Computed values

At the PET-OMat (a learned potential that was trained on PBE), at its own relaxed structure and not DFT's level, dirubidium carbonate (P21/c, No. 14) shows an average volume per atom of 19 Å³/atom. Experimentally, Rb2CO3 (P21/c) has a volume of 17.98 Å³/atom (diffraction).
According to PBE+U, delafossite copper(I) chromite has a bulk modulus B of 155 GPa. As measured, CuCrO2 (R-3m) has a bulk modulus of 156.7 GPa (powder, high-pressure X-ray diffraction).
According to revPBE, scheelite calcium wolframate has an average volume per atom of 14 Å³/atom. As measured, it has a volume of 13.02 Å³/atom (298 K, diffraction).
According to vdW-DF3-opt2, zinc aluminate spinel (Fd-3m, No. 227) has a rigidity modulus μ of the isotropic aggregate of 104 GPa, an effective isotropic Young modulus Y of 266 GPa, a polycrystalline Poisson's ratio ν of 0.277, an elastic tensor component C11 of 288 GPa, an elastic tensor component C12 of 154 GPa and an elastic tensor component C13 of 154 GPa. Experiment gives ZnAl2O4 (Fd-3m) a shear modulus of 95.1 GPa (gahnite, Voigt-Reuss-Hill average, Brillouin scattering), a Young's modulus of 230 GPa (ceramic), a C11 of 295 GPa (spinel, single crystal, 298 K, Brillouin scattering) and a C12 of 163 GPa (spinel, single crystal, 298 K, Brillouin scattering).